When TaPbSe2 in P-6m2 is calculated with r²SCAN+rVV10, the volume is 22.9 Å³ per atom. Experiment gives it a volume of 23.96 Å³/atom (diffraction).

When ordered Ga0.25Al0.75Sb in P-43m is calculated with HSEsol, the volume is 28.6 Å³ per atom.

We ran r²SCAN+rVV10 on chalcopyrite SnZnAs2 and found that its volume is 25.0 Å³ per atom. In the lab, it shows a volume of 25.04 Å³/atom (diffraction).

We ran DFT (r2SCAN) on spinel In2MgO4 and found that its volume is 12.8 Å³ per atom.